Computed values

## titanium (Ti) (space group Fm-3m)
PBE results
mean atomic volume: 17.3 Å³/atom
measured: Ti (P63/mmc): volume 17.66 Å³/atom (diffraction)